Computed values

Calculations on cubic lithium sulfide with revPBE+D3(BJ) yield a V/N of 13.9 Å3/atom. Experimentally, Li2S (Fm-3m) has a volume of 15.62 Å³/atom (diffraction).

With SevenNet-l3i5 (machine-learned potential), we obtain for Mg$_{4}$AlNbO$_{8}$ [I-4, No. 82] a V/N of 13.0 Å3/atom.

Calculations on Ga3NAs2 [P3m1] with PET-OMAD-S (machine-learned potential) yield a V/N of 18.7 Å3/atom.

With DFT (PBEsol), we obtain for CdAlInTe4 [I-4] (at 2 GPa) a V/N of 31.0 Å3/atom.

With DFT (PBEsol), we obtain for Cu$_{4}$S$_{2}$SeTe [R3m, No. 160] a V/N of 19.6 Å3/atom.

With DFT (PBEsol), we obtain for LuCo$_{6}$Ge$_{6}$ [P6/mmm, No. 191] a V/N of 13.1 Å3/atom.

With rigid-ion Morse (force field), we obtain for zinc metagermanate [C2/c, No. 15] a V/N of 13.3 Å3/atom.

Calculations on Ba$_{2}$ZrTiO$_{6}$ [Pmm2, No. 25] with DFT (PBE) yield a V/N of 14.3 Å3/atom.

With DFT (PBE), we obtain for NiCu$_{2}$Be [P4/mmm, No. 123] a V/N of 10.6 Å3/atom.

With revPBE, we obtain for AgAl [Fd-3m, No. 227] a V/N of 17.9 Å3/atom. In experiments on AgAl (R-3m), the volume is 17.18 Å³/atom (diffraction).

Calculations on Y2Sc3AlN6 [P3m1] (+0.5% biaxial strain in the (0001) plane) with DFT-LDA yield a V/N of 11.6 Å3/atom.

Calculations on RuNiSi2 [Pmn21] with DFT (PBE) yield a V/N of 13.1 Å3/atom.

Calculations on CrHfCN [Cm, No. 8] with MACE-MPA-0 (machine-learned potential) yield a V/N of 10.0 Å3/atom.

With PET-OMat-S (machine-learned potential), we obtain for Co5Pt2Cu [P3m1] (+1.5% biaxial strain in the (0001) plane) a V/N of 12.7 Å3/atom.

Calculations on KAg$_{2}$I$_{3}$ [Cmcm, No. 63] with SevenNet-0 (machine-learned potential) yield a V/N of 39.9 Å3/atom.

With DFT (PBE), we obtain for Tl$_{3}$PBr$_{6}$ [Fm-3m, No. 225] (at 1.5 GPa) a V/N of 33.6 Å3/atom.